C54 TiGe2 (Fddd): theory against experiment

### Density
| source | value | notes |
|---|---|---|
| DFT (LDA) | 7.09 g/cm³ | calculated |
| BEEF-vdW | 6.59 g/cm³ | calculated |
| DFT-PBEsol | 6.9 g/cm³ | calculated |
| r2SCAN+rVV10 | 6.82 g/cm³ | calculated |
| DFT-r2SCAN | 6.752 g/cm³ | calculated |
| DFT-PBE | 6.617 g/cm³ | calculated |
| measured | 6.69 g/cm³ | TiSi2 type, X-ray |

### Band gap
| source | value | notes |
|---|---|---|
| PW91 | 0.00 eV | calculated |
| BLYP | 0.00 eV | calculated |
| r2SCAN+SOC | 0.00 eV | calculated |
| DFT-PBE | 0.00 eV | calculated |
| DFT-PBEsol | 0.00 eV | calculated |
| DFT (LDA) | 0.00 eV | calculated |
| SOGGA | 0.00 eV | calculated |
| r2SCAN-L | 0.00 eV | calculated |
| DFT-HSE06 | 0.00 eV | calculated |
| revPBE | 0.00 eV | calculated |
| BEEF-vdW | 0.00 eV | calculated |
| MS2 | 0.00 eV | calculated |
| LDA (VWN) | 0.00 eV | calculated |
| DFT-r2SCAN | 0.00 eV | calculated |
| measured | 0 eV | metallic, no gap |

### Resistivity at 300 K
| source | value | notes |
|---|---|---|
| DFT-r2SCAN | 13.9 μΩ cm | calculated |
| DFT-PBEsol | 13.13 μΩ cm | calculated |
| phonons alone in r2SCAN, at 300 K | 13.91 μΩ cm | calculated |
| measured | 20 μΩ cm | - |

### Volume
| source | value | notes |
|---|---|---|
| AM05 | 15.59 Å³/atom | calculated |
| r2SCAN+D3(BJ)-ATM | 15.61 Å³/atom | calculated |
| SOGGA | 15.3 Å³/atom | calculated |
| DFT-r2SCAN | 15.83 Å³/atom | calculated |
| MACE-MPA-0 (machine-learned potential) | 16.05 Å³/atom | calculated |
| r2SCAN-L | 16.03 Å³/atom | calculated |
| MS2 | 15.54 Å³/atom | calculated |
| DFT-PBEsol | 15.49 Å³/atom | calculated |
| HSEsol | 15.23 Å³/atom | calculated |
| DFT (LDA) | 15.13 Å³/atom | calculated |
| CHGNet 0.3.0 (machine-learned potential) | 16.18 Å³/atom | calculated |
| rev-vdW-DF2 | 16.11 Å³/atom | calculated |
| DFT-HSE06 | 15.67 Å³/atom | calculated |
| DFT-PBE | 16.16 Å³/atom | calculated |
| measured | 15.97 Å³/atom | diffraction |